First-principles data

TiTaAl4 (P2/m)
functional: r²SCAN
density of states within about 0.4 eV of the Fermi level: 0.385 states/eV per atom

Al5CuW2 (P4/mmm), Ge_Al center (next to 6 Al, 2 Cu and 4 W), site fraction 1/20
functional: GGA-PBE
density of states within about 0.4 eV of the Fermi level: 0.203 states/eV per atom

AlZr (P-6m2)
functional: GGA-PBE
density of states within about 0.4 eV of the Fermi level: 1.011 states/eV per atom

AuCu2Ni (P2/m)
functional: GGA-PBE
density of states within about 0.4 eV of the Fermi level: 0.600 states/eV per atom

SnCdCa (P31m)
functional: GGA-PBEsol
density of states within about 0.4 eV of the Fermi level: 0.156 states/eV per atom

ordered InP0.5Sb0.5 (P3m1)
functional: r²SCAN
remark: doubtful
density of states within about 0.4 eV of the Fermi level: 0.039 states/eV per atom

TiRbPBr2 (P-6m2), Br_P[0] center, supercell size: 35 atoms
functional: DFT-LDA
density of states within about 0.4 eV of the Fermi level: 0.273 states/eV per atom

WSnO4 (I4_1md)
functional: DFT-LDA
density of states within about 0.4 eV of the Fermi level: 0.497 states/eV per atom

MgZn2-type Ni3W2Si, V_Ni[0] center, supercell size: 36 atoms
functional: GGA-PBE
density of states within about 0.4 eV of the Fermi level: 0.959 states/eV per atom
spin polarisation near the Fermi level: -1.82 %
largest spin moment on one atom: 0.143 μB

NbMoS2Se2 (P-6m2), Cl_Se center, site fraction 1/8
functional: PBE+D3(BJ)
remark: doubtful
density of states within about 0.4 eV of the Fermi level: 0.301 states/eV per atom

Pb2SnCGe2 (P3m1)
functional: r²SCAN
density of states within about 0.4 eV of the Fermi level: 0.227 states/eV per atom

Al8WTi3 (Amm2), vanadium on the titanium site (site 2 of 3), site fraction 1/9
functional: GGA-PBEsol
density of states within about 0.4 eV of the Fermi level: 0.536 states/eV per atom

C14 Mg2Ca, Mg_Ca[0] center, supercell size: 36 atoms
functional: r²SCAN
density of states within about 0.4 eV of the Fermi level: 0.588 states/eV per atom

Co2CaAs2 (I4/mmm)
functional: GGA-PBEsol
density of states within about 0.4 eV of the Fermi level: 0.650 states/eV per atom
spin polarisation near the Fermi level: 8.62 %
largest spin moment on one atom: 0.597 μB
experiment: ordered moment 0.37 μB (for Co, 10 K, saturation magnetisation)

Al10WTa (P312), Ta_Al[0] center (site 2 of 5), supercell size: 36 atoms
functional: r²SCAN
density of states within about 0.4 eV of the Fermi level: 0.226 states/eV per atom

NiCoSi4 (R-3m), Sn_Si center (10-fold site), site fraction 1/16
functional: GGA-PBE
density of states within about 0.4 eV of the Fermi level: 0.229 states/eV per atom

Ni3PtTi4Si4 (Pm), V_Ni[0] center (site 1 of 3), supercell size: 24 atoms
functional: DFT-LDA
density of states within about 0.4 eV of the Fermi level: 0.613 states/eV per atom

Hf4CN3 (Pm-3m)
functional: GGA-PBEsol
density of states within about 0.4 eV of the Fermi level: 0.273 states/eV per atom

Al5CuNbTi (P4/mmm)
functional: r²SCAN
density of states within about 0.4 eV of the Fermi level: 0.655 states/eV per atom

WMoN2 (P63/mmc)
functional: GGA-PBE
density of states within about 0.4 eV of the Fermi level: 0.420 states/eV per atom

ordered LuAl0.5Ga0.5B4 (Amm2)
functional: SCAN
remark: doubtful
density of states within about 0.4 eV of the Fermi level: 0.113 states/eV per atom

NbMoCN (P3m1)
functional: GGA-PBEsol
density of states within about 0.4 eV of the Fermi level: 0.325 states/eV per atom

Zr4AuP (P4/mcc)
functional: GGA-PBE
density of states within about 0.4 eV of the Fermi level: 0.813 states/eV per atom

AgSe3 (Im-3m)
functional: WC
remark: doubtful
density of states within about 0.4 eV of the Fermi level: 0.485 states/eV per atom

Zr3Mn2Ga6 (Pmmn)
functional: GGA-PBEsol
density of states within about 0.4 eV of the Fermi level: 0.533 states/eV per atom
spin polarisation near the Fermi level: 1.37 %
largest spin moment on one atom: 2.032 μB

Ba5Si3 (P4/ncc), N_i[0] center, supercell size: 32 atoms
functional: r²SCAN
remark: doubtful: the average over energy may be far from the value at the Fermi level itself, and can even change the other way
density of states within about 0.4 eV of the Fermi level: 0.483 states/eV per atom

TaMoC2 (P-6m2)
functional: r²SCAN
density of states within about 0.4 eV of the Fermi level: 0.499 states/eV per atom

WSiC2 (P3m1), As_C center (next to 4 Si), ε_biaxial = -0.5%, strain plane (0001) in the ordered-cell basis, doping level 1/16
functional: GGA-PBEsol
density of states within about 0.4 eV of the Fermi level: 0.321 states/eV per atom

NiTiHf2Si8 (Pm), Hf_i[0] center, supercell size: 24 atoms
functional: GGA-PBE
density of states within about 0.4 eV of the Fermi level: 0.385 states/eV per atom

ordered Zr5Al0.5Ga0.5Sn3 (P-31m)
functional: WC
density of states within about 0.4 eV of the Fermi level: 0.625 states/eV per atom

WGeSi (P4/nmm), Ni_Si center, site fraction 1/8
functional: GGA-PBEsol
density of states within about 0.4 eV of the Fermi level: 0.353 states/eV per atom

CuCo3 (P-6m2), Ni_Co center (next to 12 Co), dopant: Ni, 8.33%
functional: GGA-PBE
density of states within about 0.4 eV of the Fermi level: 0.972 states/eV per atom
spin polarisation near the Fermi level: -65.09 %
net spin moment of the cell: 18.64 μB
largest spin moment on one atom: 1.648 μB